YNi3 (Pm-3m); DFT-LDA; near-Fermi-level density of states (DOS, window half-width ≈ 0.2 eV): 1.062 states/eV per atom; average electron speed at the Fermi level: 2.126 10⁵ m/s; largest on-site spin moment: 0.000 μ_B [measured: YNi3 (R-3m): ordered moment = 0.065 μB (for Ni, neutron diffraction)]
PbSrZrSnO6 (F-43m); DFT (PBEsol) (remark: without LO-TO splitting); ω_max(Γ): 821 1/cm
silver tin phosphide Ag3SnP7 (P21/m), (001)-plane biaxial strain: +3%, cell clamped out of plane; HSE06@PBE; calculated min. direct gap: 1.357 eV
ordered MoSe0.25Te1.75 (Pm), (001) biaxial strain, ε = +3%; rev-vdW-DF2; distance from Mo to its farthest first-shell neighbor: 2.768 Å; strain perpendicular to the (001) plane: -1.574 %
Ba2LaSbO6 (C2/m), at 6 GPa; PW91; cell volume per atom: 16.0 A^3/atom
indium gallium phosphide InGa2P3 (P3m1); PW91 (remark: doubtful: it includes the strain energy of another functional's geometry); formation energy from the elements: -0.34 eV per atom
ordered Cd0.5Hg0.5S0.5Te0.5 (Pmm2); PBE+D4; lowest zone-center optical phonon frequency (negative if imaginary): 23.63 1/cm
Sr6N2BiAs (Fm-3m), fixed Sr6N2BiSb cell; r2SCAN meta-GGA; GH: 38.94 GPa; E_VRH: 90.42 GPa; C11: 100.3 GPa; C12: 16.55 GPa; C44: 37.11 GPa
Sr2TiNbO6 (P4/mmm); DFT (PBEsol); near-Fermi-level density of states (DOS, window half-width ≈ 0.2 eV): 0.196 states/eV per atom
ordered Hf0.75Ti0.25S2 (Pmm2); HSE06+D3(BJ); calculated min. direct gap: 2.020 eV
ScInN2 (P4/mmm); DFT (PBEsol); GH: 120.8 GPa; E_VRH: 300.3 GPa; C11: 381.9 GPa; C12: 83.39 GPa; C13: 127.2 GPa
ordered Sc0.125Ga0.5Al0.375N (Pm); DFT (PBEsol); direction-averaged hole mass mh (harmonic mean): 0.736 mₑ
GeBi2Sb2Te7 (P3m1); vdW-DF-cx (remark: doubtful: the gap is so narrow that the bands may be inverted); direction-averaged hole mass mh (harmonic mean): 0.070 mₑ
ordered Pd2Ge0.5Si0.5 (P-6), (0001) biaxial strain, ε = -2.25%; DFT (PBE); near-Fermi-level density of states (DOS, window half-width ≈ 0.4 eV): 0.233 states/eV per atom; E_strained − E_unstrained: 7.204 meV/atom; average in-plane stress (tensile positive): -3.478 GPa
ordered Sn0.25Ge0.25Si0.5O2 (P2/m), +1% [010] uniaxial strain; HSE06@PBE; calculated min. direct gap: 3.940 eV
FeCoPtNi (Pmmm); vdW-DF-C09 (remark: doubtful: it includes the strain energy of another functional's geometry); formation energy from the elements: -0.11 eV per atom
IrO2 (P42/mnm), +2% uniaxial strain along [001], other dimensions held; DFT (PBE); nearest-neighbor distance averaged over all atoms: 1.991 Å; minimum first-shell distance around O: 1.991 Å; distance from O to its farthest first-shell neighbor: 2.033 Å
dititanium carbide (Fd-3m), (001) biaxial strain, ε = +1%; r2SCAN meta-GGA; near-Fermi-level density of states (DOS, window half-width ≈ 0.4 eV): 0.493 states/eV per atom
CoPb2TeO6 (Fm-3m), (001) biaxial strain, ε = +1%; DFT (PBE) (remark: not the ground state); cell volume per atom: 13.2 A^3/atom [measured: unstrained CoPb2TeO6 (Fm-3m): volume = 12.82 Å³/atom (diffraction)]
tin rhenium selenide SnReSe4 (P3m1), at a pressure of 0.5 GPa; DFT (PBE); net spin moment: 0.15 μB/atom
Ag2PbO2 (C2/c); DFT (PBE); unit cell dimension a: 8.798 Å; cell length b: 9.129 Å; c-axis length: 6.238 Å; ρ: 8.094 g/cm³; nearest-neighbor distance averaged over all atoms: 2.140 Å; conventional unit cell angle β: 131.8 deg [measured: b = 8.704 Å (crystal structure refinement, on the paper's own axes)]
manganese nickel phosphide MnNiP (P-62m); RPBE; near-Fermi-level density of states (DOS, window half-width ≈ 0.2 eV): 0.579 states/eV per atom; degree of spin polarisation around EF: -65.50 %; largest on-site spin moment: 2.248 μ_B
BiSbTe3 (P2/m); HSEsol; calculated min. direct gap: 0.416 eV
SnGeTe2 (C2/m), C2/m order; DFT (PBE); cell volume per atom: 30.2 A^3/atom